[r²SCAN+rVV10] Mo4S3Te5 in Cm, -2.4% uniaxial strain along [010]: lattice constant a = 28.38 Å, lattice constant b = 3.317 Å, lattice constant c = 5.901 Å, density = 6.796 g/cm³, mean distance to the nearest neighbour = 2.530 Å, shortest distance from Te to its first shell of neighbours = 2.690 Å
[LDA (VWN)] europium cobalt silicide (EuCo2Si2) in I4/mmm, (001) biaxial strain, ε = -3% (remark: doubtful): density of states within about 0.2 eV of the Fermi level = 0.845 states/eV per atom, spin polarisation near the Fermi level = 43.93 %
[optB88-vdW] Ge8SSe3Te4 in C2/m (remark: doubtful): electron effective mass = 0.13 m_e
[DFT-PBE] ordered Mg2Zr0.5Hf0.5O4 in C2/m: formation energy = -2.9 eV/atom
[SevenNet-l3i5 (machine-learned potential)] hcp Al, under an applied pressure of 4.5 GPa: volume = 16 Å³/atom [measured: Al (Fm-3m) at ambient pressure: volume 16.60 Å³/atom (diffraction)]
[HSE06@PBE] tantalum oxide (Ta2O5) in Pmm2, +2.25% [001]/[100] shear strain: calculated smallest direct gap = 4.474 eV [measured: unstrained Ta2O5 (Amm2): band gap 4.0 eV (powder, diffuse reflectance)]
[GFN1-xTB (tight binding)] TiMoS3Se in P3m1 (remark: doubtful: it relaxed to a cell whose proportions differ from the given one's by over 8%): density of states within about 0.4 eV of the Fermi level = 0.493 states/eV per atom
[PBEsol0] R8 Si in R-3: calculated smallest direct gap = 1.721 eV [measured: Si (Fd-3m): smallest direct gap 3.4 eV (298 K, at Γ)]
[DFT (LDA)] CrPdOSe in Pm, -1.5% uniaxial deformation along [100]: lattice constant a = 5.048 Å, lattice constant b = 3.045 Å, lattice constant c = 7.149 Å, density = 7.865 g/cm³, mean distance to the nearest neighbour = 2.060 Å, shortest distance from O to its first shell of neighbours = 1.936 Å
[DFT-PBEsol] perovskite RbMnF3 in Pm-3m: density = 4.403 g/cm³, mean distance to the nearest neighbour = 2.278 Å, lattice constant a = 4.207 Å, mean distance from the Mn site to its 6 nearest neighbours = 2.103 Å [measured: density 4.3 g/cm³ (298 K, X-ray density), a = 4.25 Å]
[DFT-PBE] scandium tin germanide (ScSn3Ge4) in Pm-3m (remark: without LO-TO splitting): highest zone-center phonon = 201 cm-1
[PET-OMat-S (machine-learned potential)] SnZnTe2 in R-3m (remark: without LO-TO splitting): highest zone-center phonon = 134 cm-1
[DFT-PBEsol] cubic LaAlO3, (001) biaxial strain, ε = -1.5%: density = 6.726 g/cm³, mean distance to the nearest neighbour = 2.023 Å, shortest distance from O to its first shell of neighbours = 1.859 Å, longest distance from O to its first shell of neighbours = 1.909 Å, strain normal to the (001) plane = 1.124 % [measured: unstrained LaAlO3 (pseudocubic perovskite, R-3c): density 6.51 g/cm³ (single crystal, 298 K)]
[PBE+U] Nd2NiO4 in I4/mmm, at 9 GPa (remark: not the ground state): magnetic moment = 1.0 μB/atom
[DFT-PBEsol] In2SbBi in R3m: lowest optical phonon at the zone centre (negative if imaginary) = 25.83 cm⁻¹
[DFT-PBE] magnesium beryllium phosphide (MgBe2P2) in P-3m1, -2.4% uniaxial deformation along [11-20]: calculated band gap = 0.5 eV
[PBE+U] rubidium sodium chromium fluoride (Rb2NaCr3F12) in R-3m: largest spin moment on one atom = 2.900 μB
[DFT-PBE] barium lead titanium oxide (BaPbTi2O6) in I4mm, (110) biaxial strain, ε = +1% (remark: without LO-TO splitting): highest zone-center phonon = 787 cm-1
[Stillinger-Weber (force field)] Zn3S2Se in Imm2, (010) biaxial strain, ε = -2%: energy relative to the unstrained cell = 7.244 meV/atom, mean in-plane stress, positive in tension = -2.885 GPa
[LAK] LaBiAl2O6 in P42/mcm: electron effective mass = 0.50 m_e
[DFT-PBEsol] barium titanium tin oxide (Ba2TiSnO6) in Pmm2: volume = 13 Å³/atom
[DFT-PBEsol] MoCoCuAl6 intermetallic in I4mm: calculated band gap = 0.0 eV
[MACE-MPA-0 (machine-learned potential)] Rb6GaAlO6 in Cm, -3.6% biaxial strain in the (001) plane, other dimensions held: energy relative to the unstrained cell = 13.52 meV/atom, mean in-plane stress, positive in tension = -3.162 GPa
[DFT-r2SCAN] α-BeO (remark: without LO-TO splitting): highest zone-center phonon = 890 cm-1 [measured: highest zone-centre phonon 1097 cm⁻¹ (bromellite, Raman)]
[DFT-PBEsol] lanthanum scandium selenide (LaScSe3) in P3m1: hole mass (harmonic mean over directions) = 0.476 m_e
[DFT-PBEsol] Rb2SeBr6 in Fm-3m, at the lattice parameters of K2SeBr6: mean distance to the nearest neighbour = 2.808 Å, mean distance from the Rb site to its 12 nearest neighbours = 3.661 Å
[DFT-PBEsol] ordered Ge0.25Si0.75O2 in Immm: lattice constant a = 5.490 Å, lattice constant b = 6.013 Å, lattice constant c = 6.057 Å, density = 4.731 g/cm³, mean distance to the nearest neighbour = 1.787 Å
[PBE+D3(BJ)] ordered AlP0.5As0.5 in R3m: calculated band gap = 1.4 eV
[MEAM (force field)] 9R Li in R-3m: energy relative to the fcc structure = 0.29 meV/atom
[MACE-MPA-0 (machine-learned potential)] manganese telluride (MnTe) in P63/mmc, (11-20) biaxial strain, ε = +0.5%: volume = 24 Å³/atom [measured: unstrained MnTe (Fm-3m): volume 26.73 Å³/atom (diffraction)]
[DFT-PBEsol] potassium iron bismuth arsenide (KFe2BiAs) in I4mm: formation energy = -0.1 eV/atom
[SevenNet-0 (machine-learned potential)] MgO in P42/mnm: volume = 13 Å³/atom [measured: MgO (Fm-3m): volume 9.35 Å³/atom (300 K, diffraction)]